Computed values

At the PBEsol+D3(BJ)-ATM level, 1T-niobium(IV) telluride shows a volume of 23.8 Å³/atom. In the lab, NbTe2 (C2/m) shows a volume of 26.20 Å³/atom (diffraction).

At the HSE06+D3 level, C₃₀H₂₀ [P1̄, no. 2] shows a volume of 9.9 Å³/atom.